Hf4Bi3Te in P-6m2 by r²SCAN+rVV10 (remark: with most of the surface rearranged) -> average surface energy γ_avg of the Wulff particle 0.84 J/m², flatness of the Wulff polyhedron 1, crystal elongation from the Wulff construction 1.29, formation energy of a 5 nm nanoparticle -0.094 eV/atom
CrB-type vanadium monoboride by DFT (r2SCAN) -> crystal elongation from the Wulff construction 1.05, flatness of the Wulff polyhedron 1.03, area fraction of the dominant facet family in the Wulff shape 53 %, average surface energy γ_avg of the Wulff particle 3.767 J/m², formation energy of a 5 nm nanoparticle -0.647 eV/atom, Wulff crystal sphericity 0.93
Ca3Zr2O7 in Cmc2_1 by hybrid DFT (HSE06) -> calculated E_g 5.64 eV
thiogallate-type cadmium aluminum selenide by hybrid DFT (HSE06) -> calculated direct band gap 3.08 eV [experimental value: band gap = 3.08 eV (13 K, optical energy gap)]
Li2Ni3Zn4 in P-3m1, (10-12) surface, no spin by DFT (r2SCAN) -> surface formation energy 1.35 J/m²
ErMgAu in P-62m, (11-21) surface by the study of adsorption in HSE06 (starting from r²SCAN's structures) (remark: on one of two sides that nearly tie) -> HSE06 adsorption energy of CO -1.36 eV, HSE06-calculated ΔE_H* − ΔE_CO* 0.41 eV
AcPdSi3 in I4mm by DFT (r2SCAN) -> V/N 19.3 Å³/atom
GeTe (germanium telluride) in Cmcm by r²SCAN+D4 -> heat of formation -0.02 eV/atom [experimental value: GeTe (R3m): formation enthalpy = -33.5 kJ/mol, or -0.174 eV/atom]
Cd3Bi4As2 in P-1, (10-1) surface by r²SCAN+rVV10 -> surface formation energy 0.46 J/m²
Lu3Pd4 in R-3 by r²SCAN+rVV10 -> rigidity modulus 30 GPa, tensile modulus 83 GPa
ordered NiGe0.25Si0.75 in P2_1/m by DFT (r2SCAN) -> rigidity modulus 85 GPa, tensile modulus 220 GPa
Cd2Zn in Fm-3m by DFT (r2SCAN) -> ρ 7.50 g/cm^3, formation energy with respect to competing phases 64 meV/atom, E_coh per atom 1.14 eV/atom, N(E_F) 0.34 per eV per atom